Computed values

cadmium zinc oxide (CdZn₃O₄) [#115]
functional: DFT-PBE
atomic volume: 13.4 Å³ per atom

Ga-Al compound GaAl [#166]
functional: PBE+D4
remark: doubtful: the k-mesh, or the interpolation on it, may be too coarse
atomic volume: 16.5 Å³ per atom

lead tin selenide (Pb₃SnSe₄) [#65]
functional: DFT (LDA)
atomic volume: 26.7 Å³ per atom

La11Mn4In5Ga4 [Cmmm]
functional: DFT-PBE
atomic volume: 26.8 Å³ per atom

Zn₅Se₂Te₃ [#119]
functional: DFT-PBEsol
atomic volume: 25.7 Å³ per atom

bismuth phosphide [#160]
functional: DFT (r2SCAN)
atomic volume: 26.1 Å³ per atom

WMo3S8 [P-6m2], +1.5% uniaxial strain along [11-20]
functional: PET-OMAD-S+D3(BJ) (machine-learned potential)
atomic volume: 16.5 Å³ per atom

Pb2SSe [Pmm2]
functional: SevenNet-0 (machine-learned potential)
atomic volume: 28.7 Å³ per atom

aluminum nitride [#225]
functional: DFT-PBE
atomic volume: 8.5 Å³ per atom
experimental value: AlN (P63mc): volume 10.43 Å³/atom (diffraction)

MgCdGe₂O₄ [#99]
functional: rev-vdW-DF2
atomic volume: 15.0 Å³ per atom

Ga₂AlP₂As [#156]
functional: MACE-MPA-0 (machine-learned potential)
atomic volume: 21.7 Å³ per atom

manganese aluminum gallium carbide (Mn₆AlGaC₂) [#225]
functional: DFT-PBE
atomic volume: 11.1 Å³ per atom